DFT results

spinel cadmium indate, -3% (110) biaxial strain, out-of-plane dimension fixed | HSE06@PBE | theoretical Eg^dir: 2.619 eV
CdZnCl4 in C2/m, +4.5% shear strain between [010] and [001] | DFT-r2SCAN | theoretical Eg^dir: 4.471 eV
Na2Ag2Cl3Br in Pmm2, no. 25, (001) plane strained biaxially by +0.8% | PBE0@PBE | theoretical Eg^dir: 4.465 eV
Na2Sb2TeSe3 in Pm, -3% biaxial strain in the (001) plane, other dimensions held | HSE06@PBE | theoretical Eg^dir: 1.538 eV
Hf2SrBaO6 in P4/mmm, no. 123, lattice fixed to that of BaSrTi2O6 | DFT-PBEsol | theoretical Eg^dir: 3.787 eV
AlGaN2 in R3m | RPBE | theoretical Eg^dir: 2.567 eV
cubic diamond (carbon), +1% (001) biaxial strain, out-of-plane dimension fixed | SCC-DFTB (tight binding) | theoretical Eg^dir: 6.562 eV [observed: unstrained C (diamond, Fd-3m): smallest direct gap = 7.3 eV (Γ25'v to Γ15c)]
LiI in P63mc, -2.25% biaxial strain in the (0001) plane | HSE03 | theoretical Eg^dir: 5.262 eV [observed: LiI (P63mc): optical gap = 6.12 eV (film, exciton spectrum)]
Sn2GeSi5 in Cm | DFT-r2SCAN (remark: doubtful: the gap is so narrow that the bands may be crossed or inverted) | theoretical Eg^dir: 0.114 eV
PbSrSe2 in R-3m, no. 166 | DFT (LDA) | theoretical Eg^dir: 1.440 eV
orthorhombic tridymite (silica) in C2221, no. 20 | DFT-PBE | theoretical Eg^dir: 5.564 eV [observed: SiO2 (P42/mnm): optical gap = 8.75 eV (single crystal, 290 K, optical absorption threshold)]
SnGe3O8 in C2/m, +0.5% biaxial strain in the (001) plane | PBE0@PBE | theoretical Eg^dir: 3.257 eV